Simulation summary

formula; space group; case; expt.; theory; remark; result
ScTi3; -; (001) film, about 9 Å thick ({0001} on the underlying hexagonal axes), with La for the outermost Sc; -; GGA-PBEsol; -; "average nearest-neighbor distance 2.761 angstrom; z_max − z_min of the atomic positions 8.650 angstrom; shortest interatomic distance between a substituted site and the remainder of the film 3.110 angstrom"
L10 CuNi; -; -; -; GGA-PBEsol; -; mean density of states in a window of roughly ±0.4 eV centred on E_F 1.543 states/eV per atom
As2Mo9Nb3S6Se16; P31m, #157; two dopants in close proximity; -; HISS; -; mean density of states in a window of roughly ±0.4 eV centred on E_F 0.295 states/eV per atom
CuNi3Ti2; P-3m1, #164; -; -; GGA-PBEsol; -; wavenumber of the lowest-lying optical phonon at the Brillouin zone centre (negative if imaginary) 98.72 cm-1
Au4Co3Sc2; Fmmm, #69; -; -; GGA-PBEsol; -; magnetic moment per atom 0.39 μB/atom
Cr2F8MnZn(100); C2/m, #12; 6.8 Å thick film; -; GGA-PBEsol; not the ground state; highest spin moment of any atom 4.214 μB
HfSiTi; P31m, #157; vanadium at the Ti position, sublattice concentration 1/9; -; MVS; -; mean density of states in a window of roughly ±0.4 eV centred on E_F 0.474 states/eV per atom
W6Mo; Fmmm; Ta substituting for Mo, 25% Ta; -; r²SCAN; -; "cell parameter a 3.171 angstrom; b lattice parameter 4.482 angstrom; unit cell dimension c 31.40 angstrom; ⟨d_NN⟩ (dopant site, 8-fold coordination) 2.757 angstrom; ΔV_atom/V_atom 0.380 %"
NiRu; P3m1, #156; -; -; HSE; -; mean density of states in a window of roughly ±0.2 eV centred on E_F 0.636 states/eV per atom
B1 lead(II) telluride; -; -; longitudinal speed of sound = 2900 m/s (NaCl type), transverse speed of sound = 1610 m/s (300 K, ultrasonic pulse-echo), Debye temperature = 130 K (calorimetric, average over 20-260 K); GGA-PBEsol; -; "longitudinal wave speed c_L in a polycrystal 3.126 km s⁻¹; polycrystalline transverse sound velocity 1.811 km s⁻¹; Debye temperature (elastic) 185.7 K"
Ga2RaSe6Si; P1, #1; -; -; HSE; -; "cell parameter a 6.541 angstrom; b lattice parameter 6.612 angstrom; unit cell dimension c 6.777 angstrom"
Fe4GaSc; F-43m, #216; W at the Sc position, sublattice concentration 1/4; -; HSE; doubtful: it includes the strain energy of another functional's geometry; substitution energy E_sub 2.32 eV
AlBN2(100); P-4m2, #115; 12.6 Å thick film; -; LAK; -; CBM depth below vacuum 2.97 eV
MgPt2Si2Sr; P-3m1, #164; -; -; r2SCAN+D3(BJ)-ATM+SOC; doubtful: it includes the strain energy of another functional's geometry; formation energy -0.90 eV/atom
post-perovskite MgGeO3; Cmcm; Mo substituting for Ge, 1 in 6; undoped MgGeO3 (Pbca): optical gap = 5.68 eV (polycrystal, 295 K, diffuse reflectance); GGA-PBEsol; doubtful; theoretical maximum gap around the Fermi energy 1.582 eV
Hf2InMo(110); P4/mmm, #123; 9.7 Å thick film; -; MGGAC; -; electron work function 4.69 eV
Ce2O2S(11-20); P-3m1, #164; 7.8 Å thick film; -; GGA-PBEsol; -; electron work function 2.14 eV
Rh3Zn; P63/mmc, #194; neutral C at an interstitial site, supercell size: 24 atoms, chemical potential limit: Rh-rich; -; GGA-PBEsol; -; E_f 0.14 eV
Mg2S2Te3Zn3; R3m, #160; -; -; r²SCAN; -; electron band mass 0.23 m_e
MAX-phase Cr2GaN; -; -; a = 2.87, c = 12.7 Å; GGA-PBEsol; -; "cell parameter a 2.859 angstrom; unit cell dimension c 12.19 angstrom"
CuPd3(10-10); P63/mmc, #194; 9.3 Å thick film; -; LDA (VWN); doubtful: it includes the strain energy of another functional's geometry; γ_surf 1.86 J/m2
CHf2Sb(11-20); R-3m, #166; 10.1 Å thick film; -; r²SCAN; -; mean density of states in a window of roughly ±0.2 eV centred on E_F 0.490 states/eV per atom
LaRh2P2; P3221; neutral H interstitial, 30-atom cell, from the pure elements; -; MACE-MPA-0 (machine-learned potential); -; E_f 0.32 eV
Mo3Ti4; Cm, #8; -; -; HSE; -; mean density of states in a window of roughly ±0.2 eV centred on E_F 0.776 states/eV per atom
Cr2GaC MAX phase; P63/mmc; Y substituting for Cr, 1 in 16; -; AM05; doubtful: it includes the strain energy of another functional's geometry; substitution energy E_sub 2.37 eV
Mg5Ni; P-62m, #189; Ca at the Mg position (next to 10 Mg and 2 Ni), sublattice concentration 1/30; -; LDA; -; mean density of states in a window of roughly ±0.4 eV centred on E_F 0.443 states/eV per atom
GaCl; C2/m; sheet, 4 layers; -; r2SCAN+D3(BJ); -; "average nearest-neighbor distance 2.401 angstrom; z_max − z_min of the atomic positions 19.80 angstrom; average interlayer distance d 5.478 angstrom"
Ti2Ru3RhAl2; Pmm2; -; -; r2SCAN+rVV10; -; mean density of states in a window of roughly ±0.4 eV centred on E_F 0.333 states/eV per atom
Al3Co; Cmcm, #63; -; -; WC; -; mean density of states in a window of roughly ±0.4 eV centred on E_F 0.312 states/eV per atom
Se4VZr(001); P21, #4; 13.1 Å thick film; -; r²SCAN; -; electron work function 4.78 eV
Pt3S2Se3Te; P3m1, #156; neutral Pt on the Se site (site 2 of 3), periodic cell with 36 atoms; -; HSE06+D3(BJ); -; mean density of states in a window of roughly ±0.4 eV centred on E_F 0.118 states/eV per atom
Fr4IrO4; C2/m, #12; neutral vacancy on the Fr sublattice (4-fold site), 36-atom cell, chemical potentials of the pure elements; -; r²SCAN; not the ground state; E_f 1.33 eV